AlB3N4 (R3m), (11-20) surface, 6.7 Å film by HSE12 (remark: doubtful: it includes the strain energy of another functional's geometry) -> surface energy σ 1.51 J/m^2
AlGa7As2Sb6 (Pm) by r²SCAN -> lattice constant a 8.536 angstrom, b lattice parameter 4.269 angstrom, unit-cell parameter c 12.01 angstrom
Pd2Mg5Sr (Immm) by SevenNet-0 (machine-learned potential) -> lowest zone-centre optic mode frequency (negative when imaginary) 69.24 cm⁻¹
NiBi2F8, neutral F vacancy (next to 2 Ni) in a sheet, 33-atom cell by r²SCAN -> net spin magnetization integrated over the cell 5 Bohr magnetons, maximum site-projected spin moment 1.745 Bohr magnetons
Nb3W4Mo (P4mm), (110) surface, 9.0 Å film by r²SCAN -> WF 4.62 eV
ordered In0.625Al0.375As (R3m), Si replacing As (SiAs) (site 3 of 8), 1 of 24 replaced by HSE (remark: doubtful: it includes the strain energy of another functional's geometry) -> substitutional energy 2.30 eV
GaBPAs (R3m), neutral vacancy on the P sublattice (VP), -1.2% biaxial strain in the (0001) plane of the ordered structure, 28-atom supercell by DD-r2SCANH (remark: doubtful) -> calculated largest E_g near the Fermi energy 0.638 eV
Ni13Ti3 (P-6m2), vanadium replacing Ti (site 1 of 2), 11.1% V doping by GGA-PBEsol (remark: doubtful) -> net spin magnetization integrated over the cell 5.754 Bohr magnetons
SnGeSi10 (Pmm2), Pb replacing Si (PbSi) (site 8 of 10), 1 of 20 replaced by MACE-MPA-0 (machine-learned potential) -> substitutional energy 0.98 eV
CuLa3O6(110) surface (P2/m), 12.6 Å slab by HSE -> calculated minimum direct energy gap 2.242 eV
Ni5Si(010) surface (Pmmn), 10.9 Å slab by GGA-PBEsol -> surface energy σ 2.67 J/m^2
Ga6InAs7 (R3m), neutral vacancy on the As sublattice (VAs) (site 6 of 7), 42-atom cell, chemical potentials of the pure elements by LDA (remark: doubtful: it includes the strain energy of another functional's geometry) -> E_f 3.24 eV
ZnAlAsS (R3m), (11-20) surface, 5.9 Å film by r²SCAN -> CBM depth below vacuum 4.31 eV
GaCuTi4N2(11-20) surface (P-6m2), 5.9 Å slab by GGA-PBEsol -> D(E) averaged from about 0.2 eV below to about 0.2 eV above E_F 0.721 states/eV per atom
Pd7ScAs2(100) surface (I4/mmm), 6.0 Å slab by r²SCAN -> D(E) averaged from about 0.2 eV below to about 0.2 eV above E_F 0.469 states/eV per atom
Sn2HfSc3C2(11-20) surface (P3m1), 6.7 Å slab by GGA-PBEsol -> surface energy σ 1.82 J/m^2
D019 InTi3 (P6_3/mmc), Bi replacing In (BiIn), 1 of 6 replaced by vdW-DF2 -> D(E) averaged from about 0.4 eV below to about 0.4 eV above E_F 1.268 states/eV per atom
YGeBi(001) surface (Cmcm), 8.3 Å slab by r²SCAN -> WF 3.70 eV
tetragonal MoBaO4 by HSE -> calculated VBM–CBM gap 5.73 eV; vs experimental value: optical gap 4.43 eV (at an unstated temperature, by optical absorption, on a single crystal)
RhTa8 (I4/mmm) by HSE12s -> atomic volume 17.4 Å^3/atom
PdAu3In (Cmcm), (001) surface, 7.9 Å film by GGA-PBEsol -> WF 4.87 eV
GaPd2La(10-10) surface (P6_3/mmc), 11.4 Å slab by HSE -> WF 3.33 eV
Fe3Al2 (Fdd2), (100) surface, 8.6 Å film by HISS (remark: doubtful: it includes the strain energy of another functional's geometry) -> surface energy σ 1.70 J/m^2
HfPd2Au (P4/mmm), (110) surface, 12.1 Å film by r²SCAN -> average nearest-neighbor distance 2.746 angstrom, extent of the slab's atomic coordinates along the surface normal 9.988 angstrom, minimum nearest-neighbour distance 2.680 angstrom